Calculated properties

AgTeF6 (space group Fm-3m), biaxially strained by +2.4% in the (111) plane
functional: HISS
frequency of the lowest Γ-point optical mode (negative values denote imaginary frequencies): 36.42 cm⁻¹

HfPdCuSn intermetallic (space group F-43m)
functional: HSE12s
frequency of the lowest Γ-point optical mode (negative values denote imaginary frequencies): 115.0 cm⁻¹

LiTiNO (space group P-6m2), in the LiZrNO lattice
functional: hybrid DFT (HSE06)
computed minimum direct band gap: 1.485 eV

Ti2Pd3 (space group C2/m)
functional: MACE-MPA-0 (machine-learned potential)
formation energy per atom: -0.6 eV/atom

AgAl4 intermetallic (space group R-3m)
functional: hybrid DFT (HSE06)
average DOS within approximately ±0.2 eV of the Fermi level: 0.291 states/eV per atom

ordered MgSe0.5Te0.5 (space group I-42d), biaxially strained by +1.5% in the (100) plane
functional: DFT (r2SCAN)
c lattice constant: 12.54 Å
crystallographic density D_x: 3.534 g/cm³
mean distance to the closest neighbouring atom: 2.645 Å
d_min(Se–first shell): 2.595 Å
maximum first-shell Se–neighbour separation r_max: 2.599 Å
ε_⊥ (normal to the (100) plane): -2.080 %

CsRbLi4Sb2 (space group Pmm2)
functional: SevenNet-l3i5+D3(BJ) (machine-learned potential)
remark: doubtful: it relaxed to a cell whose proportions differ from the given one's by over 8%
formation energy per atom: -0.6 eV/atom

AuCa intermetallic (space group Cmcm)
functional: DFT (r2SCAN)
average DOS within approximately ±0.2 eV of the Fermi level: 0.504 states/eV per atom
direction-averaged ω_p: 4.082 eV
ρ × λ (directional average): 18.69 10⁻¹⁶ Ω m²

Bi4S3O4 (space group Amm2)
functional: HSE12+SOC
computed E_gap: 1.8 eV

MoNb2N3 (space group P63/mmc)
functional: MACE-MPA-0 (machine-learned potential)
bulk modulus: 323 GPa

RuCu8 (space group I4/mmm), at 9 GPa
functional: PET-MAD-S 1.6 (machine-learned potential)
volume per atom: 11 Å³/atom

PbHg2ZnTe2S2 (space group Pmm2)
functional: PET-MAD-S 1.6+D3(BJ) (machine-learned potential)
remark: doubtful: the cell and its end members may not have kept one structure
formation energy referenced to the Pmm2 phases of PbHg2ZnTe4 and PbHg2ZnS4: 71.74 meV/atom

scandium iron oxide (Sc3FeO) (space group Pm-3m)
functional: hybrid DFT (HSE06)
maximum spin magnetic moment on a single atom: 3.198 μB

WMo5 (space group C2/m)
functional: DFT (r2SCAN)
a-axis length: 9.457 Å
unit cell dimension b: 4.461 Å
c lattice constant: 5.467 Å
crystallographic density D_x: 11.71 g/cm³
mean distance to the closest neighbouring atom: 2.728 Å
β (conventional cell): 125.3 deg

magnesium yttrium bismuth oxide (Mg2YBiO6) (space group R3)
functional: PET-OMat-S (machine-learned potential)
remark: without LO-TO splitting
highest Γ-point phonon frequency: 589 cm⁻¹

TlSiS3 (space group P-31m), +0.5% biaxial strain in the (0001) plane
functional: PET-OMAD-S+D3(BJ) (machine-learned potential)
frequency of the lowest Γ-point optical mode (negative values denote imaginary frequencies): 21.58 cm⁻¹

calcium copper germanide (CaCu2Ge2) (space group I4/mmm)
functional: DFT (PBEsol)
volume per atom: 17 Å³/atom

wurtzite cadmium selenide, biaxially strained by +2% in the (10-10) plane
functional: DFT (r2SCAN)
volume per atom: 29 Å³/atom
measured: unstrained CdSe (P63mc): volume 28.05 Å³/atom (diffraction)

tantalum gallium carbide (Ta2GaC) (space group R-3m)
functional: RPA@r²SCAN
relative total energy (R3m phase taken as zero): 96.93 meV/atom

MgRhCu2 intermetallic (space group P4/mmm)
functional: hybrid DFT (HSE06)
volume per atom: 13 Å³/atom

potassium gold sulfide (KAuS3) (space group C2/c)
functional: hybrid DFT (HSE06)
computed E_gap: 2.7 eV

NiPt2Au9 intermetallic (space group C2/m), biaxially strained by +3% in the (001) plane
functional: hybrid DFT (HSE06)
average DOS within approximately ±0.4 eV of the Fermi level: 0.369 states/eV per atom
total energy per atom referenced to zero strain: 15.06 meV/atom
mean in-plane stress σ_∥ (positive = tensile): 4.569 GPa

zirconium tantalum arsenide (ZrTaAs2) (space group P-6m2)
functional: hybrid DFT (HSE06)
computed E_gap: 0.0 eV

TaV2MoP4 (space group Pmm2)
functional: hybrid DFT (HSE06)
formation energy per atom: -0.9 eV/atom